compound	symmetry	system	method	remark	result	experimental value
Ti4Mo3	C2/m	+1.5% biaxial strain in the (100) plane	DFT-PBEsol	doubtful: the average over energy may be far from the value at the Fermi level itself, and can even change the other way	density of states within about 0.2 eV of the Fermi level 1.349 states/eV per atom	-
PdNb2Te6	C2/m, No. 12	-3% uniaxial strain along [010]	vdW-DF-cx	-	density of states within about 0.2 eV of the Fermi level 0.240 states/eV per atom	-
1T-HfTe2	P-3m1	+1.2% shear strain between [11-20] and [0001]	r²SCAN+D3(BJ)	-	density of states within about 0.2 eV of the Fermi level 0.161 states/eV per atom; mean Fermi velocity 3.652 10⁵ m/s; energy relative to the unstrained cell 0.185 meV/atom; shear stress 0.164 GPa	-
PdPt2NiGe2	P3m1, No. 156	at 1.5 GPa	DFT-PBEsol	-	density of states within about 0.2 eV of the Fermi level 0.397 states/eV per atom	-
WRu4	I4/m	-	DFT (r2SCAN)	-	density of states within about 0.2 eV of the Fermi level 0.981 states/eV per atom; shear modulus (Hill average) 167.3 GPa; Young's modulus (Hill average) 429.0 GPa; elastic constant C11 517.4 GPa; elastic constant C12 216.6 GPa; elastic constant C13 253.2 GPa	-
Zr6Ge2N	P-31m	+1% biaxial strain in the (11-20) plane	DFT-PBEsol	-	density of states within about 0.2 eV of the Fermi level 0.815 states/eV per atom; energy relative to the unstrained cell 1.489 meV/atom; mean in-plane stress, positive in tension 1.210 GPa	-
Rh3IrAl4	P4/mmm, No. 123	at 10 GPa	hybrid DFT (HSE06)	-	density of states within about 0.2 eV of the Fermi level 0.149 states/eV per atom	-
HfPd2In	P4/mmm, No. 123	-1.5% uniaxial strain along [100]	DFT-PBEsol	-	density of states within about 0.2 eV of the Fermi level 0.501 states/eV per atom; mean Fermi velocity 4.217 10⁵ m/s; energy relative to the unstrained cell 1.120 meV/atom; uniaxial stress, positive in tension -1.139 GPa	-
HfCuGeSi	P4/nmm, No. 129	-	OFR2	-	density of states within about 0.2 eV of the Fermi level 0.394 states/eV per atom	-
Pd5In	C2/m, No. 12	-	optB88-vdW	-	density of states within about 0.2 eV of the Fermi level 0.871 states/eV per atom	-
ZrIrCo4	F-43m, No. 216	-	BLYP	-	density of states within about 0.2 eV of the Fermi level 1.266 states/eV per atom; spin polarisation near the Fermi level -64.86 %; largest spin moment on one atom 1.424 μB	-
MgFePd6	P4/mmm, No. 123	+2% biaxial strain in the (001) plane, other dimensions held	DFT-PBEsol	-	density of states within about 0.2 eV of the Fermi level 0.926 states/eV per atom; spin polarisation near the Fermi level -10.23 %; largest spin moment on one atom 3.225 μB; magnetocrystalline anisotropy (positive for an easy axis) -0.011 meV/atom; magnetocrystalline anisotropy per volume (positive for an easy axis) -0.118 MJ/m³; orbital moment of the most magnetic element 0.061 μB	-
NbMo3	Immm, No. 71	-	AM05	-	density of states within about 0.2 eV of the Fermi level 0.508 states/eV per atom; mean Fermi velocity 7.465 10⁵ m/s	-
CaNiO2	P4/mmm	-	LDA (VWN)	-	density of states within about 0.2 eV of the Fermi level 0.687 states/eV per atom; mean Fermi velocity 2.313 10⁵ m/s; spin polarisation near the Fermi level -49.42 %; largest spin moment on one atom 0.358 μB	-
TaNbInSi	P-3m1, No. 164	-	DFT-PBEsol	-	density of states within about 0.2 eV of the Fermi level 0.587 states/eV per atom; shear modulus (Hill average) 59.72 GPa; Young's modulus (Hill average) 155.7 GPa; elastic constant C11 180.8 GPa; elastic constant C12 87.81 GPa; elastic constant C13 119.9 GPa	-
InBiS2	R-3m, No. 166	-	optPBE-vdW	-	density of states within about 0.2 eV of the Fermi level 0.151 states/eV per atom; mean Fermi velocity 10.63 10⁵ m/s	-
Mn3Pt	Pm-3m, No. 221	-	PBEsol+SOC	not the ground state	density of states within about 0.2 eV of the Fermi level 1.276 states/eV per atom; largest spin moment on one atom 0.559 μB; largest orbital moment on one atom, in size 0.035 μB	ordered moment = 3 μB (for Mn, give or take 0.3, at 77 K, by neutron diffraction, on a powder)
La2TiZnAs2O2	P-4m2, No. 115	on the lattice of La2TiZnSb2O2	vdW-DF-cx	-	density of states within about 0.2 eV of the Fermi level 0.625 states/eV per atom	-
PtPdZnGa	P4mm	-	DFT (LDA)	-	density of states within about 0.2 eV of the Fermi level 0.289 states/eV per atom; mean Fermi velocity 8.036 10⁵ m/s	-
Sc4AgNi2Cd	R-3m	on the lattice of Sc4AgNi2Zn	BEEF-vdW	-	density of states within about 0.2 eV of the Fermi level 0.770 states/eV per atom	-
Ba2HfTaO6	P4/mmm	+2% biaxial strain in the (110) plane	BLYP	-	density of states within about 0.2 eV of the Fermi level 0.246 states/eV per atom	-
Cu3In2Bi	Amm2, No. 38	-	WC	-	density of states within about 0.2 eV of the Fermi level 0.349 states/eV per atom	-
La2InO2	I4/mmm, No. 139	-	rMS-RPBEl	doubtful: the average over energy may be far from the value at the Fermi level itself, and can even change the other way	density of states within about 0.2 eV of the Fermi level 0.916 states/eV per atom	-
Pt2VNiGe2	P-4m2, No. 115	-	DFT (LDA)	-	density of states within about 0.2 eV of the Fermi level 1.096 states/eV per atom; spin polarisation near the Fermi level 12.38 %; largest spin moment on one atom 0.817 μB	-